KHI2 (space group I4/mcm) by HSE06 -> cell volume per atom 36.1 Å^3/atom
Al₄AgAu₃La₂ (space group P4̄m2, tetragonal) by SevenNet-0 (machine-learned potential) -> cell volume per atom 21.1 Å^3/atom
A15 V₃Si by HSE12s -> cell volume per atom 12.6 Å^3/atom; vs measured: volume 13.15 Å³/atom (diffraction)
CuPd₂Ta (space group P4/mmm, tetragonal) by EAM (force field) -> cell volume per atom 15.1 Å^3/atom
SnS (space group Cmc2₁, orthorhombic) by r2SCAN+rVV10 -> cell volume per atom 24.7 Å^3/atom; vs measured: SnS (Pnma): volume 24.54 Å³/atom (diffraction)
TiCdTeO₆ (space group P312, trigonal) by r2SCAN+D3(BJ)-ATM -> cell volume per atom 12.2 Å^3/atom
AuPt (space group P6₃/mmc, hexagonal) by EAM (force field) -> cell volume per atom 16.0 Å^3/atom
Nb₃KRb₂O₉ (space group P3m1, trigonal) by LDA -> cell volume per atom 12.8 Å^3/atom